DFT results

rock salt LaS by r2SCAN, at 300 K with vibrations → volume at 300 K with vibrations by r2SCAN 25.78 Å³ per atom; vs experiment: volume = 25.08 Å³/atom (diffraction)